Ba2LiOsO6 (Fm-3m), -0.75% biaxial strain in the (111) plane by PET-OMat-S (machine-learned potential) => atomic volume 13.6 Å³ per atom; vs expt.: unstrained Ba2LiOsO6 (Fm-3m): volume = 13.31 Å³/atom (diffraction)
Cd$_{3}$ZnSSe$_{3}$ (Cm) by GGA-PBEsol => atomic volume 25.8 Å³ per atom
Ga$_{4}$AlAs$_{5}$ (Imm2), [010] axis strained by +2.25%, remaining dimensions unchanged by PBE0@PBE => calculated VBM–CBM gap 1.84 eV; vs expt.: Al0.2Ga0.8As (alloy, F-43m): band gap = 1.76 eV (film, low temperature, -400 mV bias, photocurrent onset)
Au2CuIn3Sn6 (P3m1), -0.8% biaxial strain in the (0001) plane by GGA-PBEsol => a-axis lattice constant 4.332 Å, unit cell dimension c 17.88 Å, crystal density 8.651 g cm⁻³, average nearest-neighbour interatomic distance 2.820 Å, minimum first-shell coordination distance d$_{min}$ of In 2.721 Å, longest In–neighbour distance in the first coordination sphere 3.377 Å
Ti$_{2}$CrN$_{3}$ (P$\bar{3}$m1) by MACE-MPA-0 (machine-learned potential) => elastic tensor component C$_{44}$ 157.1 GPa, Poisson's ratio (Voigt–Reuss–Hill average) 0.271, speed of sound (longitudinal, polycrystalline) 8.524 km/s, isotropic aggregate V$_{S}$ 4.780 km/s, Debye temperature from elastic wave velocities 758.7 K
Bi$_{5}$SbSeTe$_{8}$, two-dimensional structure by r²SCAN => conduction-band effective mass 0.11 m₀
alpha-aluminum oxide by GGA-PBEsol => calculated lowest direct bandgap 6.002 eV; vs expt.: band gap = 8.8 eV (α, direct)
GaFe3O6 (R3) by HSE => net magnetization 0.50 μ_B/atom